Simulation summary

4H-germanium carbide, -4.5% uniaxial strain along [0001] | r2SCAN+D3(BJ)-ATM (remark: without LO-TO splitting) | highest Γ-point phonon frequency: 855 cm⁻¹
Ga$_2$Se$_3$S$_2$ in Cm | PET-OMAD-S (machine-learned potential) | cell volume per atom: 22.5 A^3/atom
Fr2PtH4 in I4/mmm | PBEsol | incompressibility: 14 GPa
aluminum arsenate in C222$_1$, -3% biaxial strain in the (001) plane | HSEsol | computed minimum direct energy gap: 6.161 eV
MgIn2HfO6 in R-3, on the lattice of MgLa2HfO6 | SevenNet-l3i5 (machine-learned potential) | arithmetic mean of the Voigt and Reuss shear moduli: 48.03 GPa | aggregate Young's modulus Y (VRH): 122.3 GPa | elastic stiffness constant C$_{11}$: 187.5 GPa | elastic stiffness constant C$_{12}$: 84.15 GPa | elastic stiffness constant C$_{13}$: 38.88 GPa | elastic stiffness constant C$_{33}$: 134.4 GPa
Tl4Se5Te in I4/m, at 2 GPa | r2SCAN | ΔV/V: -4.635 %
TiTaCo in Fmmm, +1.5% biaxial strain in the (010) plane | EAM (force field) | E$_{strain}$: 4.465 meV/atom | mean biaxial stress (tension positive): 2.994 GPa
C5H5Br5 in P21/c, at 4 GPa | r2SCAN+D3(BJ) | longest center-to-vertex distance in the C coordination polyhedron: 1.089 angstrom | ΔV/V: -16.51 %
magnesium boron nitride in P4/mmm, -2% biaxial strain in the (001) plane | TASK | E$_{onset}$ (α = 10 μm⁻¹): 4.534 eV | reflectance R at λ = 589 nm: 12.12 % | optical constant n at 589 nm: 2.060 | k at 589 nm: 0.114 | optical constant n at 193 nm: 2.161 | k at 193 nm: 0.330
Ni$_2$Cu$_2$In$_5$Bi in P3m1, on the lattice of Ni2Ag2In5Bi | PBEsol | N(E) within ~0.2 eV of E$_F$: 0.476 states/eV per atom
ScNi$_4$Cu in F$\bar{4}$3m | r2SCAN | cell volume per atom: 12.3 A^3/atom
Fe$_2$IrB$_3$ in R32 | HSE06 | incompressibility: 331 GPa
Kr in P63/mmc | rVV10 | cell volume per atom: 42.1 A^3/atom
TaNi$_2$ in Cmmm | r2SCAN | cell volume per atom: 12.9 A^3/atom; vs observed: TaNi2 (I4/mmm): volume = 13.23 Å³/atom (diffraction)
Ga$_2$AlP$_3$ in Cm, at 3 GPa | HSE06@PBE | computed minimum direct energy gap: 2.382 eV
WRu in Pm$\bar{3}$m | PBEsol | net spin moment: 0.27 μ_B/atom
Ti$_5$Mo$_4$Ni in P4/mmm | MACE-MPA-0 (machine-learned potential) | arithmetic mean of the Voigt and Reuss shear moduli: 18.55 GPa | aggregate Young's modulus Y (VRH): 53.14 GPa | elastic stiffness constant C$_{11}$: 188.2 GPa | elastic stiffness constant C$_{12}$: 106.1 GPa | elastic stiffness constant C$_{13}$: 98.19 GPa | elastic stiffness constant C$_{33}$: 189.2 GPa
Mg3Zn3S5Se in P1 | B3PW91 | computed minimum direct energy gap: 4.014 eV
In$_4$B$_2$As$_5$Sb in P3m1 | PBEsol (remark: without LO-TO splitting) | highest Γ-point phonon frequency: 620 cm⁻¹
strontium superoxide in C2/c, +3.6% shear strain between [100] and [010] | r2SCAN | reflectance R at λ = 589 nm: 88.05 % | optical constant n at 589 nm: 0.040 | k at 589 nm: 0.506 | optical constant n at 193 nm: 1.583 | k at 193 nm: 0.279
Fe$_5$Ga$_2$Si in I4/mmm | PBEsol | a-axis lattice constant: 3.934 angstrom | lattice parameter c: 11.29 angstrom | ρ: 8.492 g/cm3 | nearest-neighbor distance averaged over all atoms: 2.393 angstrom | smallest first-neighbour distance of silicon: 2.372 angstrom | longest center-to-vertex distance in the Si coordination polyhedron: 2.372 angstrom
Cs$_2$GeI$_4$ in I4/mmm | HLE17 | computed minimum direct energy gap: 1.481 eV
TaRhCo$_4$ in F$\bar{4}$3m | BLYP | N(E) within ~0.2 eV of E$_F$: 1.636 states/eV per atom | spin polarization near E$_F$: -62.45 % | largest local spin magnetic moment μ$_{spin}$: 1.262 μ_B
InGeP in R3m | HSE06 | N(E) within ~0.2 eV of E$_F$: 0.269 states/eV per atom | mean magnitude of the group velocity on the Fermi surface: 8.528 10⁵ m/s